DFT (PBE) predicts that TaNbO5 (P-6m2, No. 187) has a computed minimum direct band gap of 2.60 eV.
hybrid DFT (HSE06) predicts that ErCoO3 (Pnma, No. 62) (remark: 4f levels left out) has a computed minimum direct band gap of 3.26 eV.
hybrid DFT (HSE06) gives ZnIn2S4 (Cmc21, No. 36) a computed minimum direct band gap of 2.60 eV. As measured, ZnIn2S4 (hexagonal, P63mc) has a band gap of 2.4 eV (powder, UV-vis diffuse reflectance).
hybrid DFT (HSE06) predicts that Fe(OH)2F (Cc, No. 9) has a computed minimum direct band gap of 4.25 eV.